Calculated properties

- cubic SrAcTi2O6 (Fm-3m, #225): r²SCAN+U cell volume per atom 12.4 Å^3/atom
- NaCu2Mo2Cl9 (P-6): DFT-r2SCAN formation energy per atom -1.12 eV/atom
- orthorhombic YbCrB4 (Cmmm, #65): DFT-r2SCAN (remark: the magnetic order is undecided) site magnetic moment (max.) 1.67 Bohr magnetons, magnetization 0.00 T, absolute DOS spin polarization at EF 0.0 %, E(lowest non-FM order) − E(FM) -78 meV per magnetic atom
- tetragonal Na5GaO4 (P-4m2, #115): DFT-r2SCAN theoretical density 2.93 g/cc, cohesive energy per atom 3.61 eV/atom; vs experimental value: Na5GaO4 (orthorhombic, Pbca): density = 3.04 g/cm³
- trigonal K2AgIrCl6 (P-3m1, #164): r²SCAN+rVV10 theoretical density 3.70 g/cc, decomposition energy ΔEd (compound minus competing phases) 31 meV per atom, cohesive energy per atom 3.40 eV/atom
- orthorhombic LiBaLaTe3 (Cmcm, #63): DFT-PBE total magnetic moment per atom 0.00 μB per atom
- cubic TiV2Cr (F-43m, #216): DFT-PBE site magnetic moment (max.) 0.59 Bohr magnetons, magnetization 0.00 T, absolute DOS spin polarization at EF 0.0 %, E(lowest non-FM order) − E(FM) -3 meV per magnetic atom
- orthorhombic BaNiN (Cmcm, #63): r²SCAN+rVV10 site magnetic moment (max.) 0.47 Bohr magnetons, magnetization 0.00 T, absolute DOS spin polarization at EF 0.0 %, E(lowest non-FM order) − E(FM) -26 meV per magnetic atom
- trigonal PbMg(TeO3)2 (P-3m1, #164): AFQMC on cohesion (with the RPA's size correction) cohesive energy from auxiliary-field quantum Monte Carlo 4.08 eV/atom, proportion of the cohesion energy arising from correlation effects 55 %
- rhombohedral KPF6 (potassium hexafluorophosphate) (R-3, #148), start: r²SCAN: G₀W₀@r²SCAN smallest vertical quasi-particle gap at the G₀W₀ level with an r²SCAN reference 13.33 eV, minimum direct gap minus fundamental gap from G0W0 on top of r2SCAN 0.00 eV
- B7Se3 (C2/m): r²SCAN+rVV10 theoretical density 3.86 g/cc, decomposition energy ΔEd (compound minus competing phases) -39 meV per atom, cohesive energy per atom 5.42 eV/atom
- hexagonal Ta3C2P (P6_3/mmc, #194): DFT-r2SCAN cell volume per atom 12.6 Å^3/atom
- ilmenite NaSbO3 (R-3): DFT-PBEsol cell volume per atom 13.2 Å^3/atom; vs experimental value: volume = 12.92 Å³/atom (diffraction)
- trigonal Mg4O3(OH)2 (P-3m1, #164): vdW-DF3-opt2 cell volume per atom 8.7 Å^3/atom
- monoclinic Au4HgPbP4 (P2_1/m, #11): r²SCAN+rVV10 incompressibility 92 GPa
- Bi3O3(OH)F2 (P1), no spin: DFT-r2SCAN calculated min. direct gap 2.83 eV